HSE03+SOC predicts that eta-AuSn4 (Ccce) (+1.6% biaxial strain in the (001) plane) has a density of states within about 0.2 eV of the Fermi level of 0.418 states/eV per atom, an energy relative to the unstrained cell of 3.810 meV/atom and a mean in-plane stress, positive in tension of 1.368 GPa.

SevenNet-l3i5 (machine-learned potential) predicts that ordered In₀.₂₅Ga₀.₇₅P (Amm2) has a volume of 24 Å³/atom.

r2SCAN+SOC gives Al₂C (P6₃/mmc) a formation energy of -0.1 eV/atom.

r2SCAN meta-GGA gives LuTiSi (P4/nmm) a density of 7.166 g/cm³, a mean distance to the nearest neighbour of 2.763 Å, a lattice constant a of 3.971 Å, a lattice constant c of 7.373 Å and a mean distance from the Si site to its 9 nearest neighbours of 2.821 Å. When it is measured, a = 3.974 Å (powder X-ray diffraction).

SevenNet-l3i5 (machine-learned potential) predicts that Ca₄Ag₃AuSb₄ (Imm2) has a formation energy of -0.7 eV/atom.

HSE06 hybrid DFT predicts that Zr5Mo2 (I4/mmm) has a computed band gap of 0.0 eV.

r2SCAN meta-GGA gives Al6P5As (C222) (+1.6% uniaxial strain along [010]) a computed smallest direct gap of 1.807 eV.

r2SCAN meta-GGA gives ordered Cd₀.₂₅Zn₀.₇₅Se₀.₇₅Te₀.₂₅ (P3m1) a hole mass (harmonic mean over directions) of 0.279 m_e.

r2SCAN+D3(BJ) gives Sb₂O₃ (P2₁/c) ((010) plane strained biaxially by -3.6%) (remark: doubtful: it relaxed to a cell whose proportions differ from the given one's by over 8%; without LO-TO splitting) a highest zone-center phonon frequency of 709 cm-1. Experimentally, unstrained Sb2O3 (Pccn) has a highest zone-centre phonon of 683 cm⁻¹ (by Raman scattering).

HSE06 hybrid DFT gives ordered Sn₀.₅Ge₀.₄Si₀.₁ (Imm2) a formation energy of 0.1 eV/atom.

HISS gives SrAgO₂ (P4/mmm) (uniaxial strain ∥ [001]: +0.8%) a computed band gap of 0.0 eV.

SevenNet-l3i5 (machine-learned potential) gives Rb₃SO₄F (P-43m) a formation energy of -2.0 eV/atom.

PET-OMAD-S (machine-learned potential) predicts that RhPtCu4 (P4/mmm) (remark: without LO-TO splitting) has a highest zone-center phonon frequency of 253 cm-1.

r2SCAN+D4 gives Sr₂SeH₂ (P-3m1) a computed band gap of 2.1 eV.

PET-MAD-S 1.6 (machine-learned potential) gives fergusonite LuTaO₄ (C2/c) (under biaxial strain of -2.4% in the (001) plane, other dimensions fixed) an energy relative to the unstrained cell of 16.52 meV/atom and a mean in-plane stress, positive in tension of -9.982 GPa.

DFT (PBEsol) gives PtCuAgSb (F-43m) a computed band gap of 0.0 eV.

r2SCAN+D3(BJ) gives LaHSe2 (P21/m) a formation energy of -1.5 eV/atom.

DFT (PBEsol) gives RuZr (R-3m) a density of states within about 0.4 eV of the Fermi level of 0.371 states/eV per atom, a shear modulus (Hill average) of 85.99 GPa, a Young's modulus (Hill average) of 225.6 GPa, a highest zone-centre vibration of the computed cell of 213.8 cm⁻¹, a Poisson's ratio (Hill average) of 0.312 and a longitudinal speed of sound in a polycrystal of 5.765 km/s.

DFT (PBEsol) predicts that L12 Pt₃In (remark: without LO-TO splitting) has a highest zone-center phonon frequency of 187 cm-1.

DFT (PBEsol) gives Ti2Ni3Al (P4/mmm) (on the lattice of Ti2Ru3Al) a mean distance to the nearest neighbour of 2.611 Å and a mean distance from the Ni site to its 8 nearest neighbours of 2.618 Å.

DFT (PBEsol) predicts that FeB₂ (P6/mmm) (remark: without LO-TO splitting) has a highest zone-center phonon frequency of 807 cm-1.

r2SCAN meta-GGA gives Na₂Pb₂S₃ (C2/m) (uniaxial strain ∥ [001]: -0.75%) a longest distance from S to its first shell of neighbours of 3.047 Å and a mean transverse strain of 0.180 %.

r2SCAN meta-GGA gives In₈SnPb (C2/m) ((010) plane strained biaxially by -1.6%) a lattice constant a of 27.75 Å, a lattice constant b of 3.549 Å, a lattice constant c of 5.522 Å, a density of 7.748 g/cm³, a mean distance to the nearest neighbour of 3.244 Å and a shortest distance from Sn to its first shell of neighbours of 3.272 Å.

DFT (PBEsol) predicts that ordered Mg₀.₅Zn₀.₅S (Pmmn) has a formation energy of -1.0 eV/atom.

r2SCAN+SOC gives ordered Ga₀.₅Al₀.₅As₀.₂₅P₀.₇₅ (P3m1) a volume of 21 Å³/atom.

r2SCAN meta-GGA gives AgBiSnS₄ (Imma) a formation energy of -0.4 eV/atom.

r2SCAN meta-GGA predicts that CrCoNi₂ (P4/mmm) has a formation energy of 0.1 eV/atom.

DFT (PBEsol) gives tetragonal LaC₂ a density of 5.473 g/cm³, a mean distance to the nearest neighbour of 1.735 Å, a lattice constant a of 3.891 Å, a lattice constant c of 6.529 Å and a mean distance from the La site to its 10 nearest neighbours of 2.785 Å. In experiments on LaC2 (I4/mmm), the density is 5.35 g/cm³ (α, tetragonal, X-ray) and a = 3.935, c = 6.575 Å (powder diffraction).

PET-OMAD-S (machine-learned potential) predicts that Ge₃C (P-4m2) has a volume of 17 Å³/atom.

MS1 predicts that Ba₃SrLi₃AgAs₄ (Cm) (remark: doubtful) has a mean electron effective mass of 0.35 m_e.

B1WC gives MgCdZnO₃ (P3m1) ((0001) plane strained biaxially by -0.5%) a computed smallest direct gap of 1.815 eV.

HSE12s predicts that SrIrRhB₂ (I-4m2) has an elastic constant C33 of 133.5 GPa, an elastic constant C44 of 35.63 GPa, a Poisson's ratio (Hill average) of 0.216, a longitudinal speed of sound in a polycrystal of 5.005 km/s, a transverse speed of sound in a polycrystal of 3.014 km/s and an elastic Debye temperature of 393.2 K.